Compound; Symmetry; System; Functional; Remark; Result; observed
romarchite (tin(II) oxide); -; -; SevenNet-l3i5 (machine-learned potential); doubtful: it includes the strain energy of another functional's geometry; ΔE relative to Cmc21 -116.0 meV/atom; -
LaGe2NbO6; Amm2, no. 38; -; r²SCAN; doubtful; mh* (harmonic average over directions) 1.270 mₑ; -
sphalerite-type cadmium(II) selenide; -; +0.5% uniaxial deformation along [110]; bond-order (force field); -; atomic volume 28 Å³ per atom; unstrained CdSe (P63mc): volume = 28.05 Å³/atom (diffraction)
Ti3N2O3; Cmcm, no. 63; -; PBE0; -; calculated E_gap 3.5 eV; -
ScGe2TaO6; Fm-3m, no. 225; -; PBE; -; E_f -2.0 eV atom⁻¹; -
Fe6CoNi; Amm2, no. 38; biaxially strained by +0.5% in the (001) plane; PBEsol; -; "electronic density of states near the Fermi level (within about 0.2 eV) 1.004 states/eV per atom; near-EF spin polarization -36.15 %; maximum site-projected spin moment 2.507 μ_B; energy relative to the unstrained structure 0.489 meV/atom; mean in-plane stress (negative in compression) 1.765 GPa"; -
TiWRuNi; P4mm; -; PBE; -; atomic volume 14 Å³ per atom; -
In3GaSe4; P3m1, no. 156; biaxially strained by +0.5% in the (11-20) plane; HSE06@PBE; -; calculated direct band gap 0.957 eV; -
NaZnAs; P4/nmm, no. 129; biaxially strained by +0.75% in the (001) plane; PBEsol; -; atomic volume 20 Å³ per atom; -
sphalerite (zinc monosulfide); -; [001]–[110] shear strain: +1.2%; HSE06@PBE; -; calculated direct band gap 3.369 eV; unstrained ZnS (sphalerite, F-43m): band gap = 3.6 eV
nitratine (nitrate of soda); -; under 2 GPa; r²SCAN; -; effective mass of electrons 2.64 mₑ; -
ZrCuAl2; P4/nmm, no. 129; -; PBE; without LO-TO splitting; highest-frequency Γ mode without LO–TO splitting 330 cm⁻¹; -
Sn2AsBr; Amm2, no. 38; -1.5% uniaxial deformation along [100]; rev-vdW-DF2; -; "lattice constant a 4.191 Å; unit-cell edge length b 4.375 Å; length of lattice vector c 12.05 Å; mass per unit volume 5.897 g/cm^3; average nearest-neighbour interatomic distance 2.844 Å; minimum first-shell distance around As 2.643 Å"; -
Pb3STe2; I4/mmm; +1.2% uniaxial strain along [001]; PBEsol; -; mean transverse normal strain -0.084 %; -
TaSbS5; P2/m; -; PBEsol; -; "mass per unit volume 4.766 g/cm^3; average nearest-neighbour interatomic distance 2.429 Å; lattice constant a 7.924 Å; unit-cell edge length b 4.318 Å; length of lattice vector c 9.429 Å; β (conventional cell) 90.41 degrees"; -
CsCl-type CoGa; -; -4.5% (001) biaxial strain, out-of-plane dimension fixed; PET-MAD-S 1.6 (machine-learned potential); without LO-TO splitting; highest-frequency Γ mode without LO–TO splitting 306 cm⁻¹; -